| crystal | space group | experimental value | theory | volume [Å³/atom] |
|---|---|---|---|---|
| C16H18O2 | P21/c | - | r²SCAN+rVV10 | 8 |
| Ba6Te3SeI2 | C2/m | - | r²SCAN+rVV10 | 41 |
| Eu2Cu6P5 | I4/mmm, No. 139 | volume = 15.72 Å³/atom (293 K, diffraction) | r2SCAN meta-GGA | 15 |
| RbKF3 | Imma, No. 74 | - | r2SCAN meta-GGA | 21 |
| Sc8Ni2Al | C2/m, No. 12 | - | r2SCAN meta-GGA | 21 |
| Tl3Pu2HfS6 | C2/m | - | r²SCAN+rVV10 | 25 |
| C14H18N4O4 | P2_1/c, No. 14 | - | r²SCAN+rVV10 | 8 |
| NaAc2InS5 | Cmc21 | - | r2SCAN meta-GGA | 25 |